{"compound": "CsGe4(SeH)3Se7", "space_group": "#146", "method": "r2SCAN+rVV10", "net spin moment [μB per atom]": 0.00}
{"compound": "TlCl", "space_group": "Cmcm", "method": "r2SCAN+rVV10", "mean atomic volume [Å3/atom]": 30.5, "measured": "TlCl (Pm-3m): volume 29.68 Å³/atom (diffraction)"}
{"compound": "LiCa3N", "space_group": "#221", "method": "r²SCAN", "crystal density [g/cc]": 1.89, "E_compound − E_competing phases [meV/atom]": 78, "cohesive energy [eV per atom]": 2.99, "DOS at the Fermi level [per eV per atom]": 0.70}
{"compound": "BaCaNCl", "space_group": "R3m", "method": "r²SCAN", "high-frequency dielectric constant ε∞": 4.80}
{"compound": "double perovskite Sr2CdWO6", "space_group": "#14", "method": "r2SCAN+rVV10", "enthalpy of formation [eV per atom]": -2.69}
{"compound": "Cs2CaSiTe4", "space_group": "#121", "method": "r²SCAN", "ion-clamped dielectric constant (r²SCAN)": 5.05}
{"compound": "BiCuS2", "space_group": "#166", "method": "a calculation of effective masses (r2SCAN on HSE06's structure, without spin-orbit coupling)", "avg. mh* [m_0]": 0.339, "electron effective mass for density of states calculations [m_0]": 0.736, "minimum directional electron effective mass [m_0]": 0.25, "heaviest principal electron mass [m_0]": 0.29, "CB to CB+1 separation ΔE at the CBM k-point [eV]": 2.74, "m*_DOS,h [m_0]": 1.768}
{"compound": "Li2Be2SiTe5", "space_group": "#1", "method": "r²SCAN", "mean atomic volume [Å3/atom]": 26.3}